Calculated properties

zinc-blende cadmium(II) telluride, sheared by +4.5% between the [110] and [001] axes; PBEsol; wavenumber of the lowest-lying optical phonon at the Brillouin zone centre (negative if imaginary) 140.5 cm-1
rhombohedral NiZn (No. 166), initially CuPt-type; PBE; V/N 12.2 Å^3/atom [experiment: NiZn (Pm-3m): volume 12.30 Å³/atom (diffraction)]
rhombohedral Li4In2GaSb (No. 166); PBEsol; heat of formation -0.32 eV per atom
CaTi4P6O24 (R-3), +2.25% uniaxial strain along [0001], other dimensions held; PW91 (remark: doubtful); electron band mass 7.94 m₀
orthorhombic WRe7 (No. 47); LDA; density of states within about 0.2 eV of the Fermi energy 0.824 states/eV per atom
orthorhombic ZnS2O5 (No. 60); HSE06; theoretical E_gap 4.98 eV
monoclinic ordered W0.6Mo0.4C (No. 8); PBE (remark: doubtful: it includes the strain energy of another functional's geometry); heat of formation -0.20 eV per atom
hexagonal TaW2Mo2C5 (No. 187), P-6m2-ordered, unlike-pair fraction 7%; PET-MAD-S 1.6 (machine-learned potential); E_rel (reference: P3m1 ordering, 20% unlike pairs) -1.614 meV/atom
NbSnSe4, isolated sheet; WC; density of states within about 0.2 eV of the Fermi energy 0.435 states/eV per atom
monoclinic Ga2InBN4 (No. 6); HSE06@PBE; theoretical E_gap 2.49 eV
cubic hafnium(IV) oxide; PBE; S-wave velocity of the polycrystalline material 3.224 km/s; Debye temperature derived from elastic moduli 481.9 K [experiment: HfO2 (P21/c): Debye temperature 484 K (polycrystal, from elastic constants, from sonic-resonance elastic moduli)]
CuAu-ordered Al0.5Ga0.5N; PBE; theoretical lowest direct band-gap energy E_dir 2.662 eV